- zincblende zinc monoselenide(110) [F-43m], t_film = 12.2 Å: DFT (PBEsol) electron affinity 4.0 eV [expt.: electron affinity 4.12 eV ((110) face, photoemission ionisation energy minus band gap)]
- SeTeTi [P3m1], sheet, 3 monolayers: r²SCAN+rVV10 DOS near EF (about ±0.2 eV) 0.361 states/eV per atom
- KTiS2 [R-3m], (11-20) surface, 3.7 Å film: DFT (PBEsol) maximum site-projected spin moment 0.837 Bohr magnetons
- MgS [P63mc], (10-10) surface, 10.5 Å film: MACE-MPA-0+D3(BJ) (machine-learned potential) surface energy γ 1.1 J m⁻²